| formula | space group | case | functional | remark | maximum zone-center phonon frequency (no LO-TO splitting) [1/cm] | observed |
|---|---|---|---|---|---|---|
| ZrSiO<sub>4</sub> | I4<sub>1</sub>/amd | - | PBEsol | without LO-TO splitting | 999 | highest zone-centre phonon 1008 cm⁻¹ (zircon, tetragonal, Raman spectroscopy) |
| Fe<sub>2</sub>PtPd | P4/mmm | +1.6% biaxial strain in the (001) plane | SevenNet-l3i5 (machine-learned potential) | without LO-TO splitting | 202 | - |
| Pd<sub>2</sub>Cd<sub>5</sub>Ag | Cmmm | - | PBEsol | without LO-TO splitting | 177 | - |
| SrMgOTe | P6<sub>3</sub>mc | - | PBEsol | without LO-TO splitting | 631 | - |
| Ga3AlAsSb2P | Pm | - | PBEsol | without LO-TO splitting | 403 | - |
| Sc2YN3 | Cmcm | - | PET-OMat-S (machine-learned potential) | without LO-TO splitting | 568 | - |
| Cs<sub>2</sub>SnCl<sub>2</sub>I<sub>2</sub> | I4/mmm | +0.8% biaxial strain in the (100) plane | LDA | without LO-TO splitting | 124 | - |
| orthorhombic WO<sub>3</sub> | Pbcn | -0.5% uniaxial strain along [100] | PBEsol | doubtful: the cells may differ in a second way, such as a distortion that only some of them made, so their differences needn't come from the stated change; without LO-TO splitting | 1065 | - |